Y3Fe6Si2 (Im-3m) | GGA-PBE | lattice parameter a: 8.829 Å
Ge3Ga2Te6 (R3m), -1% biaxial strain in the (0001) plane | rev-vdW-DF2 | lattice parameter a: 4.067 Å | c: 62.43 Å | density: 6.254 g/cm³ | ⟨dNN⟩: 2.807 Å | shortest Te–neighbor distance in the first coordination shell: 2.786 Å | longest Te–X distance (X = first-shell neighbor): 2.956 Å
tungsten rhodium carbide (W₂Rh₂C) (No. 166), -0.75% biaxial strain in the (0001) plane | GGA-PBEsol | lattice parameter a: 2.821 Å | c: 27.69 Å | density: 15.28 g/cm³ | ⟨dNN⟩: 2.340 Å | shortest C–neighbor distance in the first coordination shell: 2.124 Å | longest C–X distance (X = first-shell neighbor): 2.124 Å
ordered W₀.₂Mo₀.₈S₂ (No. 8), +3% biaxial strain in the (100) plane | PBE+D3(BJ) | lattice parameter a: 14.86 Å | length of lattice vector b: 3.248 Å | c: 11.23 Å | density: 5.447 g/cm³ | ⟨dNN⟩: 2.398 Å | shortest Mo–neighbor distance in the first coordination shell: 2.392 Å
scandium gallium nitride (Sc₂GaN₃) (No. 71) | GGA-PBE | lattice parameter a: 3.143 Å | length of lattice vector b: 4.516 Å | c: 9.324 Å | density: 5.061 g/cm³ | ⟨dNN⟩: 2.193 Å
manganese ruthenium cobalt silicide (Mn₄Ru₂Co₉Si₅) (No. 166) | GGA-PBE | lattice parameter a: 4.017 Å | c: 49.27 Å
ordered GaSe₀.₅S₀.₅ (No. 186) | PBE+D3(BJ) | lattice parameter a: 3.679 Å | c: 15.68 Å | density: 4.525 g/cm³ | ⟨dNN⟩: 2.408 Å | shortest Se–neighbor distance in the first coordination shell: 2.449 Å | longest Se–X distance (X = first-shell neighbor): 2.449 Å
strontium zirconium ruthenium oxide (Sr₂ZrRuO₆) (No. 87) | GGA-PBE | lattice parameter a: 5.699 Å | c: 8.164 Å | density: 5.805 g/cm³ | ⟨dNN⟩: 2.137 Å | shortest Zr–neighbor distance in the first coordination shell: 2.082 Å | longest Zr–X distance (X = first-shell neighbor): 2.086 Å
gallium aluminum nitride (GaAl₂N₃) (No. 156) | GGA-PBE | lattice parameter a: 3.147 Å | c: 7.710 Å | density: 4.162 g/cm³ | ⟨dNN⟩: 1.912 Å | shortest Al–neighbor distance in the first coordination shell: 1.896 Å | longest Al–X distance (X = first-shell neighbor): 1.920 Å
yttrium hafnium titanium oxide (Y₂HfTiO₇) (No. 8) | GGA-PBE | lattice parameter a: 26.04 Å | length of lattice vector b: 3.734 Å | c: 5.876 Å | density: 6.019 g/cm³ | ⟨dNN⟩: 1.995 Å | lattice angle β of the conventional cell: 94.37 °
Sc5Al2N7 (C2/m) | r2SCAN meta-GGA | lattice parameter a: 9.861 Å | length of lattice vector b: 4.428 Å | c: 6.886 Å | density: 4.197 g/cm³ | ⟨dNN⟩: 2.113 Å | lattice angle β of the conventional cell: 97.45 °
ordered In₀.₅Ga₀.₂₅Al₀.₂₅As₀.₇₅P₀.₂₅ (No. 8), +1.2% biaxial strain in the (001) plane | GGA-PBEsol | lattice parameter a: 13.80 Å | length of lattice vector b: 4.167 Å | c: 7.063 Å | density: 4.840 g/cm³ | ⟨dNN⟩: 2.463 Å | shortest P–neighbor distance in the first coordination shell: 2.368 Å
Ba3SnTi2O9 (P4/mmm), -1.6% uniaxial strain along [001] | GGA-PBE | lattice parameter a: 4.109 Å | c: 12.03 Å | density: 6.297 g/cm³ | ⟨dNN⟩: 2.178 Å | shortest Sn–neighbor distance in the first coordination shell: 2.055 Å | longest Sn–X distance (X = first-shell neighbor): 2.102 Å
AsTaO₄ (No. 65) | GGA-PBEsol | lattice parameter a: 6.738 Å | length of lattice vector b: 6.906 Å | c: 3.107 Å | density: 7.347 g/cm³ | ⟨dNN⟩: 2.003 Å
Fe3CoNi2 (Pmmm), at 2.5 GPa | GGA-PBE | lattice parameter a: 2.506 Å | length of lattice vector b: 3.534 Å | c: 7.579 Å | density: 8.507 g/cm³ | ⟨dNN⟩: 2.506 Å | shortest Co–neighbor distance in the first coordination shell: 2.506 Å
ordered InSe₀.₇₅S₀.₂₅ (No. 156), -0.5% uniaxial strain along [1-100] | PBE+D3(BJ) | lattice parameter a: 3.974 Å | c: 16.44 Å | density: 5.363 g/cm³ | ⟨dNN⟩: 2.621 Å | shortest S–neighbor distance in the first coordination shell: 2.555 Å | longest S–X distance (X = first-shell neighbor): 2.558 Å
mohite (dicopper tin trisulfide), +2.4% biaxial strain in the (001) plane | r2SCAN meta-GGA | lattice parameter a: 6.800 Å | length of lattice vector b: 11.78 Å | c: 6.584 Å | density: 4.598 g/cm³ | ⟨dNN⟩: 2.337 Å | shortest Cu–neighbor distance in the first coordination shell: 2.304 Å [expt.: Cu2SnS3 (Cc): a = 6.66, b = 11.54, c = 6.66 Å (powder, XRD, on the paper's own axes); unstrained Cu2SnS3 (monoclinic, Cc): density = 4.708 g/cm³ (X-ray density)]
colquiriite-type LiCaVF₆ | PBE+U | lattice parameter a: 5.223 Å | c: 9.906 Å [expt.: a = 5.131, c = 9.78 Å (LiCaAlF6 type)]
barium lead zirconium oxide (BaPbZr₂O₆) (No. 38), +2.4% biaxial strain in the (001) plane | GGA-PBEsol | lattice parameter a: 4.258 Å | length of lattice vector b: 8.557 Å | c: 8.234 Å | density: 6.896 g/cm³ | ⟨dNN⟩: 2.200 Å | shortest O–neighbor distance in the first coordination shell: 2.019 Å
NaMnTlO3 (Fddd) | PBE+U | lattice parameter a: 6.708 Å | length of lattice vector b: 9.385 Å | c: 19.74 Å
scandium indium selenide (ScInSe₃) (No. 119), +1.5% biaxial strain in the (001) plane | GGA-PBEsol | lattice parameter a: 3.928 Å | c: 17.10 Å | density: 4.993 g/cm³ | ⟨dNN⟩: 2.616 Å | shortest In–neighbor distance in the first coordination shell: 2.552 Å | longest In–X distance (X = first-shell neighbor): 2.552 Å
CuMn₂AsSe₄ (No. 8), -1% biaxial strain in the (001) plane | GGA-PBEsol | lattice parameter a: 13.75 Å | length of lattice vector b: 3.990 Å | c: 6.522 Å | density: 5.251 g/cm³ | ⟨dNN⟩: 2.401 Å | shortest Mn–neighbor distance in the first coordination shell: 2.403 Å
tin copper telluride (Sn₂Cu₅Te₇) (No. 5), -3% uniaxial strain along [001] | GGA-PBEsol | lattice parameter a: 13.56 Å | length of lattice vector b: 6.106 Å | c: 9.236 Å | density: 6.340 g/cm³ | ⟨dNN⟩: 2.564 Å | shortest Cu–neighbor distance in the first coordination shell: 2.523 Å [expt.: Sn2Cu5Te7 (C2): a = 13.544, b = 6.044, c = 9.577 Å (powder X-ray diffraction, on the paper's own axes)]
pyrochlore Lu₂Mn₂O₇ | PBE+U | lattice parameter a: 9.883 Å [expt.: a = 9.815 Å (powder)]